## manganese scandium hafnium sulfide MnSc$_2$HfS$_6$ (#146)
DFT-r2SCAN results
rms displacement along one axis at 0 K (Mn): 0.052 Å
rms displacement along one axis at 0 K (Sc): 0.047 Å
rms displacement along one axis at 0 K (Hf): 0.034 Å
rms displacement along one axis at 0 K (S): 0.052 Å

## V$_2$CuBaNa$_2$O$_8$ (#15), at a temperature of 300 K
DFT-r2SCAN results
frequency below which heat is carried (50%): 48 cm-1
frequency below which heat is carried (90%): 180 cm-1

## titanium tin sulfide TiSnS$_3$ (#62)
HSE06+SOC results
undoped Seebeck coefficient (600 K): 180 μV/K
undoped Seebeck coefficient (900 K): 111 μV/K

## barium hafnium arsenide Ba$_4$HfAs$_4$ (#137)
r2SCAN+rVV10 results
isochoric specific heat at 298 K: 0.213 J/(g K)

## zirconium tantalum nitride Zr$_3$TaN$_4$ (#166)
DFT-r2SCAN results
highest mode slope: 3.5 cm-1/GPa
highest mode Gruneisen parameter: 1.89
least Gruneisen parameter of modes from 50 cm-1: 1.61
bulk modulus: 283 GPa

## MgZnTe2 (R3m), holes
r2SCAN+SOC results
highest power factor over relaxation time (300 K): 6.6 ×10¹⁰ W/(m K² s)
highest power factor over relaxation time (600 K): 19 ×10¹⁰ W/(m K² s)
highest power factor over relaxation time (900 K): 33 ×10¹⁰ W/(m K² s)

## CaBa$_2$C$_6$O$_6$N$_6$ (#148)
DFT-r2SCAN results
highest phonon frequency: 1579 cm-1
highest longitudinal phonon frequency at gamma: 1579 cm-1
mean phonon frequency: 646 cm-1
Debye temperature of the mean phonon frequency: 1240 K
widest phonon gap: 161 cm-1
zero point energy: 120.2 meV/atom

## Nb12WO33 (C2)
DFT-r2SCAN results
remark: signs depend on the cell's orientation
electrons' part of the Pockels coefficient (r22): -1.05 pm/V
electrons' part of the Pockels coefficient (r61): -0.07 pm/V
electrons' part of the Pockels coefficient (r32): -0.22 pm/V
electrons' part of the Pockels coefficient (r12): -0.07 pm/V
electrons' part of the Pockels coefficient (r43): -0.23 pm/V
electrons' part of the Pockels coefficient (r41): 0.03 pm/V

## NiPNO$_5$ (#31)
r2SCAN+U+rVV10 results
volume: 13.8 Å³ per atom

## intermetallic Ba$_2$SrBi$_2$ (#164), at a temperature of 600 K
r2SCAN+rVV10 results
lattice thermal conductivity (a): 0.45 W/(m K)
lattice thermal conductivity (b): 0.45 W/(m K)
lattice thermal conductivity (c): 0.54 W/(m K)

## lanthanum tantalum oxide LaTaO$_4$ (#88)
DFT-r2SCAN results
electronic permittivity: 4.15
ionic permittivity: 11.5
refractive index: 2.04
birefringence: 0.035
reflectance below the gap: 0.117
electronic polarisability: 10.4 Å³ per formula unit
observed: LaTaO4 (monoclinic P21/c): electronic permittivity = 4.63 (ceramic, 300 K, infrared reflectivity fit)

## indium selenide In$_6$Se$_7$ (#11)
HSE06+SOC results
undoped conductivity over relaxation time (third, 300 K): 0.0017 ×10¹⁸ per Ω m s
undoped conductivity over relaxation time (third, 600 K): 0.086 ×10¹⁸ per Ω m s
undoped conductivity over relaxation time (third, 900 K): 0.43 ×10¹⁸ per Ω m s

## iron silicide FeSi$_2$ (#64)
DFT-r2SCAN results
rms displacement along one axis at 0 K (Fe): 0.034 Å
rms displacement along one axis at 0 K (Si): 0.043 Å

## silver platinum iridium oxide AgPtIrO$_6$ (#163), at a temperature of 300 K
DFT-r2SCAN results
cubic forces at classical thermal displacements percent of harmonic: 16
four phonon percent of heat carrying phonons scattering: 7
tunnelling percent of conductivity: 3

## In$_4$GeSb$_2$Te (#121), at a temperature of 300 K
r2SCAN+rVV10 results
frequency below which heat is carried in 100 nm grains (50%): 40 cm-1
frequency below which heat is carried in 100 nm grains (90%): 90 cm-1

## Cu2CdSnSe3S (Cm)
DFT-r2SCAN results
nearest neighbours (Cu–S): 2.28 Å
nearest neighbours (Cu–Se): 2.43 Å
nearest neighbours (Sn–S): 2.47 Å
nearest neighbours (Cd–S): 2.56 Å